Simulation summary

Calculations on CuGaO2 in C2/m with LDA yield a volume of 10.8 Å³/atom. In the lab, CuGaO2 (R-3m) shows a volume of 11.32 Å³/atom (diffraction).
Calculations on VNbZrN3 in P-3m1, #164 with MS-PBEl yield a volume of 10.4 Å³/atom.
Calculations on AuFeF6 in R-3, #148 (+0.8% biaxial strain in the (10-10) plane) with r2SCAN+rVV10 yield a volume of 12.9 Å³/atom.
With PBEsol, we obtain for LaCr2Si2C in P4/mmm a volume of 14.1 Å³/atom.
With OFR2, we obtain for InAl4P5 in R3m (at 3 GPa) a volume of 20.6 Å³/atom.
Calculations on Sn3Ge2 in Imm2, #44 (at 0.5 GPa) with PBEsol yield a volume of 29.6 Å³/atom.
With HSE06, we obtain for In2SrI4 in C2/m, #12 (at 4 GPa) a volume of 34.7 Å³/atom.
Calculations on CdScNaH6 in P-6, #174 with r²SCAN yield a volume of 9.9 Å³/atom.
With LDA, we obtain for PbSc2S4 in R-3m, #166 a volume of 23.6 Å³/atom. In the lab, PbSc2S4 (Pnma) shows a volume of 21.40 Å³/atom (diffraction).
With HISS, we obtain for PdNiRh4La2B2 in I4/mmm, #139 (+3% uniaxial strain along [001]) a volume of 15.3 Å³/atom.
Calculations on BiCdO2I in I4mm, #107 with PBEsol yield a volume of 20.2 Å³/atom.
Calculations on MgTe in F-43m with r²SCAN yield a volume of 33.7 Å³/atom. In the lab, MgTe (P63mc) shows a volume of 33.00 Å³/atom (diffraction).